First-principles data

At the DFT-r2SCAN level, triclinic AgCu7Ga8O16 in No. 1 shows a magnetization M of 0.00 μB per atom.

According to a search for hops corrected in HSE06 (with a learned potential, which alone relaxed some or all structures), CdZnSn2As4 in I-4 (ion: Zn, by: interstitial, directions: 1) (remark: here with no correction for the supercell's size) has a HSE06-calculated migration energy Em of Zn_i along the easiest route of 0.58 eV.

As measured, LiInF4 (Pbcn) has a volume of 11.54 Å³/atom (diffraction). At the DFT-HSE06 level, orthorhombic LiInF4 in No. 60 shows a V/N of 11.8 Å3/atom.

At the r²SCAN+U level, the (21-31) surface of La3MoO6 in R-3 shows a surface energy σ of 1.00 J/m2.